formula	symmetry	case	lab value	theory	remark	result
thortveitite-type Ca2As2O7	C2/m	S substituting for O (site 1 of 3), 1 in 21	-	r2SCAN+D3(BJ)	doubtful: the cell's symmetry or starting geometry may have kept it from a lower structure	computed largest gap near EF 2.904 eV; computed HOMO-LUMO energy gap ΔEHL 2.904 eV
YTlGeBr6	P312	neutral Br vacancy, 27-atom cell	-	r²SCAN	-	computed largest gap near EF 1.533 eV; computed HOMO-LUMO energy gap ΔEHL 1.302 eV
In3Ga2P5	C2	neutral indium vacancy (site 2 of 2), 30-atom supercell	-	DD-RSH-CAM	doubtful: the moment doesn't fit the electron count, so bands are partly filled on this k-mesh	computed largest gap near EF 0.895 eV; computed HOMO-LUMO energy gap ΔEHL 0.000 eV; cell spin magnetic moment 2.75 Bohr magnetons; highest spin moment of any atom 0.421 Bohr magnetons
X1-Lu2SiO5	-	yttrium-on-lutetium substitution (site 2 of 2), 1 of 8 replaced	undoped Lu2SiO5 (C2/c): optical gap 6.6 eV (8 K)	DD-r2SCANH	-	computed largest gap near EF 7.847 eV; computed HOMO-LUMO energy gap ΔEHL 7.847 eV
BaAl2O4	P6322	As substituting for O (5-fold site), 12.5% As	BaAl2O4 (P63): optical gap 6.5 eV (roughly, at 10 K, by ultraviolet excitation spectroscopy, on a powder)	r2SCAN0	doubtful	computed largest gap near EF 2.319 eV
beta-GaSe	P6_3/mmc	-	band gap 2.09 eV (hexagonal)	HSE06+D3(BJ)	-	computed largest gap near EF 1.880 eV; computed HOMO-LUMO energy gap ΔEHL 1.880 eV
AgVO3	P1	-	-	r2SCAN+D3(BJ)-ATM	-	computed largest gap near EF 1.738 eV; computed HOMO-LUMO energy gap ΔEHL 1.738 eV
Cs2NbSeCl5	I4mm	Br substituting for Se, 1 in 4	-	LDA	-	computed largest gap near EF 1.518 eV; computed HOMO-LUMO energy gap ΔEHL 0.000 eV